OFR2 predicts that Hf replacing Zr (Hf_{Zr}) in ScZrPd6 (P4/mmm) (site fraction 1/4) has a ΔE_sub of -0.19 eV.

vdW-DF3-opt1 gives a (10-10)-oriented surface of SrIrRh2Ga4 (R-3m) (d_slab = 6.1 Å) an E_vac − E_F of 4.05 eV.

r2SCAN+D3(BJ) predicts that magnesium orthogermanate (P-3m1) has an atomic volume of 10.8 Å3/atom. Experimentally, Mg2GeO4 (Fd-3m) has a volume of 10.01 Å³/atom (diffraction).

DFT (PBEsol) gives substitutional Ir (Ir_{Fe}) in ε-elemental iron (site fraction 1/36) (remark: doubtful) a ΔE_sub of -0.06 eV.

hybrid DFT (HSE06) predicts that a (110)-oriented surface of ScHfN2 (P4/mmm) (d_slab = 6.7 Å) has an E_vac − E_F of 1.79 eV.

hybrid DFT (HSE06) predicts that Se substituting for S in BeAg2GeS4 (I-4) (12.5% Se) has a calculated maximum bandgap in the neighbourhood of the Fermi energy of 2.532 eV and a calculated HOMO-LUMO gap of 2.532 eV.

hybrid DFT (HSE06) gives Rb2PdH4 (I4/mmm) (remark: doubtful) a hole conductivity effective mass (directional harmonic mean) of 8.105 m₀.

DFT (PBEsol) gives a (110)-oriented surface of Ta5Pd (P4/mmm) (d_slab = 4.6 Å) a calculated energy band gap of 0.00 eV.